{"formula": "monoclinic Ag1 Mo4 Nb2 Ti1", "sg": "C2/m", "xc": "HSE06", "mean atomic volume [Å³ per atom]": 16.2}
{"formula": "rhombohedral Ag1 Cu8", "sg": "R-3", "xc": "SevenNet-l3i5 (machine-learned potential)", "mean atomic volume [Å³ per atom]": 12.5}
{"formula": "monoclinic ordered Mg0.5Cd0.5S0.5Se0.5", "sg": "Cm", "xc": "PBEsol", "mean atomic volume [Å³ per atom]": 25.4}
{"formula": "rock-salt AmAs", "xc": "PBEsol", "mean atomic volume [Å³ per atom]": 24.5}
{"formula": "Ba6TiO8", "sg": "Fm-3m", "xc": "rigid-ion Morse (force field)", "mean atomic volume [Å³ per atom]": 20.5}
{"formula": "TaNb3C2", "sg": "Pmn21", "xc": "r2SCAN+rVV10", "mean atomic volume [Å³ per atom]": 13.9}
{"formula": "monoclinic Ag1 Cl3 Na2", "sg": "C2/m", "xc": "MACE-MPA-0 (machine-learned potential)", "mean atomic volume [Å³ per atom]": 22.8}
{"formula": "tetragonal C4 Ta2 W1 Zr1", "sg": "I-4m2", "xc": "PET-MAD-S 1.6 (machine-learned potential)", "mean atomic volume [Å³ per atom]": 11.3}
{"formula": "tetragonal Br1 Cl6 Cs1 Cu1 K1", "sg": "I-4m2", "xc": "PBEsol", "mean atomic volume [Å³ per atom]": 28.3}
{"formula": "monoclinic Ag1 Au1 K2 S1 Se1", "sg": "Cm", "xc": "r2SCAN+SOC", "mean atomic volume [Å³ per atom]": 26.2}
{"formula": "Au2AgPd7Sn2", "sg": "Cm", "xc": "PBEsol", "mean atomic volume [Å³ per atom]": 16.0}
{"formula": "orthorhombic Cd2 Ni1 Pd4 Pt3 Sc4 Zn2", "sg": "Fmm2", "xc": "r2SCAN", "mean atomic volume [Å³ per atom]": 16.2}
{"formula": "monoclinic C1 N1 Sc4", "sg": "C2/m", "xc": "PBEsol", "mean atomic volume [Å³ per atom]": 16.3}
{"formula": "hexagonal Ag1 Al1 Y1", "sg": "P-62m", "xc": "PET-MAD-S 1.6 (machine-learned potential)", "mean atomic volume [Å³ per atom]": 21.4}
{"formula": "monoclinic As1 Ge1 P1 Zn1", "sg": "Cc", "xc": "r2SCAN", "mean atomic volume [Å³ per atom]": 21.1}
{"formula": "trigonal Ca1 Cl6 Sb1 Tl1", "sg": "P312", "xc": "HSE06", "mean atomic volume [Å³ per atom]": 33.7}
{"formula": "triclinic ordered AgGaTe0.5Se1.5", "sg": "P1", "xc": "PBEsol", "mean atomic volume [Å³ per atom]": 25.2}
{"formula": "tetragonal Ag1 Ca4 Pd1", "sg": "P4/mcc", "xc": "LDA", "mean atomic volume [Å³ per atom]": 26.4}
{"formula": "tetragonal Cu1 Mg6 Zn1", "sg": "I4/mmm", "xc": "PBEsol", "mean atomic volume [Å³ per atom]": 19.3}
{"formula": "Li6Ni2Ag", "sg": "C2/m", "xc": "MACE-MPA-0 (machine-learned potential)", "mean atomic volume [Å³ per atom]": 14.1}
{"formula": "tetragonal Mn2B (dimanganese boride)", "sg": "I4/mcm", "measured": "volume 9.29 Å³/atom (diffraction)", "xc": "MACE-MPA-0 (machine-learned potential)", "mean atomic volume [Å³ per atom]": 8.9}
{"formula": "monoclinic K1 Se4 Si1 Y1", "sg": "P21", "xc": "HSE06", "mean atomic volume [Å³ per atom]": 28.6}
{"formula": "cubic Li2O (dilithium oxide)", "sg": "Fm-3m", "measured": "volume 8.22 Å³/atom (diffraction)", "xc": "rigid-ion Morse (force field)", "mean atomic volume [Å³ per atom]": 8.2}
{"formula": "tetragonal Hf2 Si2 W1", "sg": "P4/mbm", "xc": "PBEsol", "mean atomic volume [Å³ per atom]": 16.3}